Computed values

crystal & symmetry & system & functional & remark & volume [Å³ per atom] & experiment \\
\hline
MnGaGe & P4/nmm & +1% biaxial strain in the (100) plane & PBE & - & 15.4 & - \\
PbFCl-type CaFBr & - & - & PBE & doubtful: it relaxed to a cell whose proportions differ from the given one's by over 8% & 22.5 & - \\
Ni3Cu3Sn2 & Pm & -1% uniaxial strain along [100] & MACE-MPA-0 (machine-learned potential) & - & 13.5 & - \\
Cd2MnO4 & Fmmm & - & LDA & - & 11.0 & - \\
orthorhombic WMo & Cmmm & -0.75% (010) biaxial strain & EAM (force field) & - & 15.7 & - \\
monoclinic SnGeSi$_{10}$ & Cm & -1.2% (001) biaxial strain & SevenNet-0 (machine-learned potential) & - & 21.2 & - \\
orthorhombic TiNbO$_{4}$ & Cmmm & - & PET-MAD-S 1.6 (machine-learned potential) & - & 11.1 & - \\
beta-Mg$_{3}$As$_{2}$ & - & - & PET-OMAD-S (machine-learned potential) & - & 21.0 & Mg3As2 (Pn-3m): volume 22.70 Å³/atom (diffraction) \\